revPBE gives Sr2PdO3 (space group Immm) (+3.6% biaxial strain in the (001) plane) (remark: doubtful: the gap is so narrow that the bands may be crossed or inverted) a theoretical minimum vertical band gap of 0.147 eV.

PBE+D3(BJ) gives ZnSnPAs (space group I2$_1$2$_1$2$_1$, #24) a theoretical minimum vertical band gap of 0.175 eV.

optB88-vdW predicts that zinc-blende ZrC (space group F-43m) has a theoretical minimum vertical band gap of 0.607 eV.

HSE06 predicts that CaMgZn$_4$As$_4$ (space group P2/m, #10) (under +1.5% shear between [100] and [010]) has a theoretical minimum vertical band gap of 0.917 eV.

HSE06@PBE gives In$_2$SeS (space group R3m, #160) a theoretical minimum vertical band gap of 0.968 eV.

rev-vdW-DF2 gives Cs3RbLi2In2Cl12 (space group R3m) a theoretical minimum vertical band gap of 3.269 eV.

Experimentally, ZnO (P63mc) has a band gap of 3.37 eV (powder, 10 K, photoluminescence). PBE+D3(BJ) predicts that B1 ZnO has a theoretical minimum vertical band gap of 2.219 eV.

rSCAN gives AgPSe$_2$ (space group C2/m, #12) a theoretical minimum vertical band gap of 0.296 eV.

Measurements on LiNbO3 (R3c) find a smallest direct gap of 4.3 eV (single crystal, 298 K, direct transition). HSE06 gives LiNbO$_3$ (space group Pm$\bar{3}$m, #221) a theoretical minimum vertical band gap of 3.857 eV.

PBEsol gives BaCaSn$_2$O$_6$ (space group P4/mmm, #123) a theoretical minimum vertical band gap of 2.000 eV.

HSE06@PBE gives dolomite CaMgC2O6 (space group R-3) (-3.6% biaxial strain in the (0001) plane) a theoretical minimum vertical band gap of 7.622 eV.

GW (G₀W₀@PBE) predicts that Ba1 Hf2 O6 Sr1 (space group #38) has a theoretical minimum vertical band gap of 5.472 eV.

In the lab, PbSnO3 (Fd-3m) shows a band gap of 2.8 eV (powder, UV-vis diffuse reflectance). LDA (VWN) gives cubic perovskite PbSnO$_3$ a theoretical minimum vertical band gap of 2.373 eV.

PBE gives NaLiNb$_2$O$_6$ (space group R3, #146) (under biaxial strain of +2% in the (0001) plane, other dimensions fixed) a theoretical minimum vertical band gap of 3.013 eV.

LDA predicts that In$_3$V$_3$N$_8$ (space group Pm, #6) (+3.6% biaxial strain parallel to (001)) has a theoretical minimum vertical band gap of 1.069 eV.

HSE06@PBE gives Zr$_3$PtS$_8$ (space group R$\bar{3}$m, #166) (-3% biaxial strain parallel to (11$\bar{2}$0)) a theoretical minimum vertical band gap of 1.362 eV.

HSEsol gives MgPb$_3$O$_4$ (space group I4mm, #107) (+1.5% biaxial strain parallel to (001)) a theoretical minimum vertical band gap of 3.028 eV.

HSE03 predicts that KAuBr$_2$ (space group P$\bar{3}$m1, #164) has a theoretical minimum vertical band gap of 2.025 eV.

PBEsol predicts that GaSc$_6$InN$_8$ (space group C2/m, #12) has a theoretical minimum vertical band gap of 0.549 eV.

Experimentally, ZrTiO4 (alloy, Pbcn) has a band gap of 3.65 eV (diffuse reflectance at room temperature). PBE gives ZrTiO$_4$ (space group Pmma, #51) a theoretical minimum vertical band gap of 2.204 eV.

HSE06@PBE predicts that PbAsO$_3$ (space group Fm$\bar{3}$m, #225) has a theoretical minimum vertical band gap of 2.064 eV.

HSE06 gives In$_2$GaAlAs$_4$ (space group Pm, #6) (-3% biaxial strain parallel to (100)) a theoretical minimum vertical band gap of 0.714 eV.

HSE06@PBE gives MgCdSn$_2$O$_6$ (space group R3, #146) a theoretical minimum vertical band gap of 3.433 eV.

HSE06@PBE predicts that CdHgCl$_4$ (space group C2/m, #12) has a theoretical minimum vertical band gap of 3.848 eV.

HSE06@PBE gives HfSn$_3$S$_8$ (space group P2/m, #10) (+1% biaxial strain parallel to (001)) a theoretical minimum vertical band gap of 1.468 eV.

rSCAN gives Pb2Sn4S3Se3 (space group Pm) (-0.5% uniaxial strain along [001]) a theoretical minimum vertical band gap of 0.671 eV.

HSE06@PBE predicts that WSTe (space group R3m) has a theoretical minimum vertical band gap of 1.983 eV.

PBEsol predicts that MgCdF$_4$ (space group Cmmm, #65) has a theoretical minimum vertical band gap of 4.311 eV.

HSE06@PBE predicts that PbSnBr2I2 (space group Pm) has a theoretical minimum vertical band gap of 2.438 eV.

As measured, Sb2SeTe2 (R-3m) has a band gap of 0.34 eV (296 K, optical transmission). r²SCAN+D4 predicts that tetradymite-type Sb$_2$SeTe$_2$ (space group R$\bar{3}$m, #166) has a theoretical minimum vertical band gap of 0.207 eV.

PBE predicts that InAlO$_3$ (space group Cm, #8) (under biaxial strain of +1.6% in the (010) plane, other dimensions fixed) has a theoretical minimum vertical band gap of 1.976 eV.

PBE0@PBE predicts that a nanosheet of Zn$_2$PI (with the lattice vectors of Zn$_2$PBr) has a theoretical minimum vertical band gap of 2.874 eV.